{"formula": "rhombohedral Pb₂CdSnS₄", "sg": "R3̄m", "xc": "HSE06", "cell length a [angstrom]": 4.103, "c [angstrom]": 40.19, "theoretical density [g cm⁻³]": 6.579, "mean nearest-neighbour (NN) spacing [angstrom]": 2.871}
{"formula": "Ne", "sg": "Im-3m", "case": "+3% biaxial strain in the (001) plane, other dimensions held", "experiment": "unstrained Ne (solid, Fm-3m): electron mass = 0.5 m_e (from Wannier series of Xe impurity, impurity exciton spectra)", "xc": "rVV10", "effective mass of electrons [m_0]": 0.76}
{"formula": "tetragonal ordered MnAl₀.₅Ga₀.₅", "sg": "P4/mmm", "xc": "PBEsol+DMFT", "largest persistent d-electron local moment in the paramagnet [μ_B]": 2.637, "largest equal-time local magnetic moment of any d shell [μ_B]": 3.026}
{"formula": "tetragonal LuMgSn₂", "sg": "P4/nmm", "xc": "PET-OMAD-S (machine-learned potential)", "bulk elastic modulus [GPa]": 57}
{"formula": "α-BeO", "experiment": "highest zone-centre phonon = 1097 cm⁻¹ (bromellite, Raman)", "xc": "PBEsol", "remark": "without LO-TO splitting", "highest optical phonon frequency at Γ [cm-1]": 871}
{"formula": "hexagonal CeNiSi", "sg": "P6₃/mmc", "case": "constrained to the CeNiGe lattice", "xc": "PBEsol", "magnetization M [μB per atom]": 0.00}
{"formula": "rhombohedral LaFeO₃", "sg": "R3̄c", "case": "up-up-down-down magnetic structure", "experiment": "LaFeO3 (Pnma): ordered moment = 4 μB (for Fe, 290 K, neutron powder diffraction)", "xc": "HSE06", "maximum local spin moment [μ_B]": 3.923}
{"formula": "trigonal ordered MoS₀.₇₅Se₀.₂₅Te", "sg": "P3m1", "xc": "vdW-DF2", "atomic volume [Å³/atom]": 24.9}
{"formula": "tetragonal CaIrGa₆", "sg": "P4/mmm", "xc": "PBEsol", "ΔEf [eV per atom]": -0.40}
{"formula": "orthorhombic Fe₃Co₃PdNi₅", "sg": "Pmm2", "case": "at 16 GPa", "xc": "PBEsol", "atomic volume [Å³/atom]": 10.4}
{"formula": "LaMnTiGe2", "sg": "I-4m2", "xc": "LDA", "min. optical phonon freq. at Γ (imag. as negative) [cm-1]": 106.1}
{"formula": "HfZrMo4O16", "sg": "Pm", "case": "-0.8% biaxial strain in the (001) plane", "xc": "CAM-B3LYP", "calculated Eg (direct) [eV]": 8.055}